Computed values

Within optB88-vdW, CrCo5 [Cmmm] (remark: doubtful) is found to have a calculated bandgap energy of 0.00 eV.

TaMoCo4Al2 [P4/mmm] (biaxially strained by +1.5% in the (001) plane, cell otherwise fixed) was studied in r2SCAN, where its calculated bandgap energy equals 0.00 eV.

Within MS-PBEl, Ba6Re2N6O [R-3] is found to have a calculated bandgap energy of 0.00 eV.

Within PBEsol, ZrMnPt2 [I-4m2] (spiral order, spins rotating in 120° steps) is found to have a calculated bandgap energy of 0.00 eV.

Within OFR2, W2V2S5Te3 [Pm] (-1.5% biaxial strain in the (100) plane) is found to have a calculated bandgap energy of 0.00 eV.

CsInI3 [R-3] (+0.75% (0001) biaxial strain) was studied in PBEsol, where its calculated bandgap energy equals 0.00 eV.

Ag2AuSbTe4 [I-42m] was studied in HSE03, where its calculated bandgap energy equals 0.00 eV.

Within LAK, Mg4ZnS5 [R3m] (uniaxial [11-20] strain of -1.5%) is found to have a calculated bandgap energy of 3.67 eV.

Within PBEsol, CsIBr6 [P-1] is found to have a calculated bandgap energy of 1.66 eV.

Within mBJ, Ta2O5 [Pbam] is found to have a calculated bandgap energy of 4.29 eV. In the lab, Ta2O5 (Amm2) shows a band gap of 4.0 eV (powder, diffuse reflectance).

PbTe [Pm-3m] (at a pressure of 3 GPa) was studied in HSE06, where its calculated bandgap energy equals 0.00 eV. Experimentally, PbTe (phase not stated) at ambient pressure has a band gap of 0.3 eV (thermal gap from high-temperature conductivity, approximate, intrinsic conductivity slope).

Within LDA (VWN), InAl5N6 [P3m1] (-3% (0001) biaxial strain) is found to have a calculated bandgap energy of 1.18 eV.

Within MS0, MgPtGa [I4mm] is found to have a calculated bandgap energy of 0.00 eV.

Within PBEsol, Au2ZnIn3 [Pn-3m] is found to have a calculated bandgap energy of 0.00 eV.

Within PBEsol, Cs2KHS2O8 [C2/m] (in the unit cell of Cs2KHSe2O8) is found to have a calculated bandgap energy of 5.20 eV.

BaFeGeO6 [P312] (on the lattice of BaRuGeO6) was studied in r2SCAN, where its calculated bandgap energy equals 0.00 eV.

TaCrAl6 [P4/mmm] was studied in HSE06, where its calculated bandgap energy equals 0.00 eV.

Within HISS, HfTe [P-6m2] is found to have a calculated bandgap energy of 0.00 eV.

Within HSE06+D3, AsSeBr [P3m1] is found to have a calculated bandgap energy of 1.61 eV.

Within HSE06+D3(BJ), Hf2PtS4Te2 [P3m1] is found to have a calculated bandgap energy of 0.00 eV.

Within LAK, Fe2CoAl2Ga2 [Fmmm] (-4.5% (001) biaxial strain) is found to have a calculated bandgap energy of 0.00 eV.

SnZrSe4 [C2/m] was studied in rev-vdW-DF2 (remark: doubtful: two programs disagree under rev-vdW-DF2), where its calculated bandgap energy equals 0.00 eV.

Within rev-vdW-DF2, SnPt2Se6 [C2/m] is found to have a calculated bandgap energy of 0.29 eV.

Within MVS, Cr2MoAu12 [I4/m] is found to have a calculated bandgap energy of 0.00 eV.

BaSnCuSe3 [P21/m] (-1% (010) biaxial strain) was studied in r2SCAN, where its calculated bandgap energy equals 0.00 eV.

Se [R-3m] (at a pressure of 8 GPa) was studied in r2SCAN+D4, where its calculated bandgap energy equals 0.00 eV. When Se (hexagonal (grey, metallic), P3121) at ambient pressure is measured, the band gap is 1.79 eV (300 K).

Within PBEsol, MgIn2SiSe6 [R-3] (in the unit cell of MgLa2SiSe6) is found to have a calculated bandgap energy of 0.00 eV.

Within r2SCANh, SrSbS4 [P-1] (-1.5% biaxial strain in the (001) plane) is found to have a calculated bandgap energy of 1.75 eV.

Fe2CoPdNi4 [P4/mmm] was studied in HSE06, where its calculated bandgap energy equals 0.00 eV.

Within HSE06, Ta4ReTe10 [Cm] (biaxially strained by +2% in the (001) plane, cell otherwise fixed) is found to have a calculated bandgap energy of 0.00 eV.

V15Co [Cmmm] was studied in HSE06, where its calculated bandgap energy equals 0.00 eV.

La6O6SeS2 [P-31m] was studied in r2SCAN50, where its calculated bandgap energy equals 6.37 eV.